DFT results

- Sn3Ge3Se2Te4 [Cm], pressurized to 6 GPa: r2SCAN+rVV10 d_max from Ge to its first coordination shell 2.930 Å, relative change in volume ΔV/V0 -11.25 %
- SrAg2SiS4 [I222]: PBEsol formation energy from the elements -0.90 eV atom⁻¹
- ScTiAl6 [P-6m2]: r2SCAN mean atomic volume 16.3 Å³ per atom
- ordered Sn0.25Ge0.5Si0.25O2 [Immm]: HSE06 calculated energy gap 4.15 eV
- Y2NiZn [Fm-3m]: PBEsol bulk resistivity at room temperature 29.6 uOhm cm
- Na2TiTeO6 [R-3]: CAM-B3LYP+SOC elastic constant C33 306.6 GPa, elastic constant C44 65.02 GPa, Hill-averaged Poisson ratio 0.275, longitudinal sound velocity vl (polycrystalline) 7.761 km s⁻¹, transverse sound velocity vt of the polycrystalline aggregate 4.323 km s⁻¹, Debye temperature (elastic) 647.4 K
- Ba2SnPb3O6 [P1]: r2SCAN mean clamped-ion dielectric constant 5.105, n∞ (orientational average) 2.259
- ZrNi4Ag [F-43m], (001) in-plane biaxial strain of -1.2%: r2SCAN ρ0λ along c 12.75 10⁻¹⁶ Ω m², total energy per atom referenced to zero strain 3.672 meV per atom, avg. in-plane stress (+ = tension) -3.867 GPa
- ZrNi5 [Cmmm], +1.6% strain applied along the [010] axis: AM05 mean atomic volume 11.9 Å³ per atom
- ZrW2O8 [C2/m]: rVV10 (remark: without LO-TO splitting) highest Γ-point phonon frequency 1002 cm-1; vs experiment: ZrW2O8 (P213): highest zone-centre phonon 1030 cm⁻¹ (powder, 298 K, Raman)
- ordered Sr2NCl0.5I0.5 [R-3m]: PBEsol formation energy from the elements -1.39 eV atom⁻¹
- LaAgZn2 [Fm-3m]: rSCAN formation energy from the elements -0.25 eV atom⁻¹